Calculated properties

CoMnF₄ [Cmm2], neutral Mn-site vacancy, 24-atom supercell, elemental reference states by PBE (remark: doubtful) => ΔEf 2.5 eV
(112̄0)-oriented ZnGeCSe surface [R3m], 5.3 Å thick film by PBE => surface energy per unit area 0.4 J m-2
Al₅GaN₆, slab cut parallel to the (101̄0) plane, approximately 9 Å in thickness, {11-20}-oriented in the parent hexagonal frame, scandium in place of the outermost aluminum by rSCAN => IP 4.0 eV
Mo₂WNbSe₈ [P3m1] by PBE+D3(BJ) => ΔEf -0.7 eV per atom
K₂SbNbO₆ [Pmm2] by HSE06 => computed widest gap in the density of states around EF 2.259 eV, computed energy of the lowest unoccupied state relative to the highest occupied state 2.259 eV
GaS [P6₃mc], 2D form, layer count 1 by PBE+D3(BJ) => electron affinity (EA) 3.8 eV
(010)-oriented TiSi surface [Cmmm], 6.3 Å thick film by LDA => WF 3.8 eV
brucite MgH₂O₂ [P3̄m1], 2D form, thickness of 2 layers by optB86b-vdW => IP 4.6 eV
(112̄0)-oriented δ-WN surface [P6̄m2], 8.5 Å thick film by r2SCAN (remark: doubtful: it includes the strain energy of another functional's geometry) => surface energy per unit area 1.9 J m-2
GeSiCSn [P3m1], B-for-C substitution, ε_biaxial = -3%, strain plane (0001) in the ordered-cell basis, B doping level 11.1% by PBE => mean density of states in a window of roughly ±0.4 eV centred on EF 0.090 states/eV per atom
BiSbS₃, 2D form by PBE => ω_max(Γ) of the simulation cell 317.6 1/cm, mixing energy relative to isostructural Sb₂S₃ and Bi₂S₃ sheets 7.492 meV per atom
(100)-oriented Hf₂N₂O surface [C2/m], 11.1 Å thick film by PBEsol => electron affinity (EA) 3.0 eV
ZrSe3 [P21/m], sheet, 2 layers by r2SCAN+D3(BJ) => cleavage energy 0.4 J m-2
(100)-oriented ordered Cd₀.₄Hg₀.₆Se₀.₂Te₀.₈ surface [Imm2], 9.1 Å thick film by HSE06 => computed energy band gap 1.6 eV
B4 MgO, Ga-for-Mg substitution, 1-in-18 replacement by PBEsol => computed widest gap in the density of states around EF 3.068 eV, computed energy of the lowest unoccupied state relative to the highest occupied state 0.000 eV [experimental value: undoped MgO (rock salt, Fm-3m): band gap 7.83 eV]
(110)-oriented GaPdLi₂ surface [F4̄3m], 10.6 Å thick film by LDA => WF 3.9 eV